Simulation summary

crystal; symmetry; system; functional; average volume per atom [A^3/atom]; expt.
Zn4Se3Te; Cm; +2% uniaxial strain along [010]; Stillinger-Weber (force field); 24.5; -
Ag2LuMnO4; C2/m, #12; -; SevenNet-0 (machine-learned potential); 14.4; -
germanium; -; -; DFT (LDA); 21.8; volume = 22.64 Å³/atom (298 K, diffraction)
K2TaNbO6; R3m; -4.5% biaxial strain in the (11-20) plane; DFT (r2SCAN); 12.1; -
MgCd7O8; P3m1; -; SevenNet-0 (machine-learned potential); 16.4; -
As3Ga7P4; Cm, #8; -; DFT (PBEsol); 21.1; -
antifluorite potassium oxide; -; -; DFT (PBEsol); 21.3; volume = 22.22 Å³/atom (diffraction)
magnesium phosphide; Pn-3m, #224; -; DFT (PBE); 21.8; volume = 20.75 Å³/atom (diffraction)
lanthanum gallate; I4/mcm, #140; -; SevenNet-l3i5 (machine-learned potential); 12.1; LaGaO3 (Pnma): volume = 11.78 Å³/atom (diffraction)
Ga4N3As; P3m1; +1.5% uniaxial strain along [1-100]; DFT (LDA); 13.5; -
Ti3TaNb4Ru8; P4mm; +0.5% biaxial strain in the (100) plane; PET-OMat-S (machine-learned potential); 15.6; -
potassium cadmium trichloride; Pm-3m, #221; -; vdW-DF-C09; 27.6; -
LiSbO3; R-3; -4.5% biaxial strain in the (11-20) plane; PET-OMAD-S+D3(BJ) (machine-learned potential); 10.3; unstrained LiSbO3 (Pnna): volume = 10.78 Å³/atom (diffraction)
Cu3NaO2; R-3m, #166; -; vdW-DF; 15.8; -
CoK2Se2; Ibam, #72; nonmagnetic calculation; DFT (PBEsol); 26.7; -
CoPtSi2; Pmc2_1, #26; -; DFT (PBE); 13.5; -
copper(I) sulfide; Pn-3m, #224; +3% isotropic strain within the (001) plane; DFT (PBEsol); 19.5; unstrained Cu2S (P43212): volume = 15.02 Å³/atom (diffraction)
sphalerite (zinc sulfide); -; ε_[110] = -0.5%, uniaxial; PET-MAD-S 1.6 (machine-learned potential); 19.5; unstrained ZnS (F-43m): volume = 19.78 Å³/atom (diffraction)
zinc germanium nitride; R3m, #160; -; DFT (PBE); 12.0; ZnGeN2 (Pna21): volume = 11.40 Å³/atom (diffraction)
cubic perovskite calcium stannate; Pm-3m, #221; -; DFT (PBE); 13.3; volume = 10.97 Å³/atom (diffraction)
AsCl2GeK; P-6m2, #187; under an applied pressure of 1.5 GPa; DFT (PBE); 28.7; -
AuCu3-type ScIn3; Pm-3m; -; AM05; 22.1; volume = 22.18 Å³/atom (diffraction)
LaNbO4; P-4m2; -; DFT (PBEsol); 12.4; LaNbO4 (C2/c): volume = 13.85 Å³/atom (diffraction)
Li2O4TaZn; P-6m2, #187; -; DFT (PBE); 11.4; -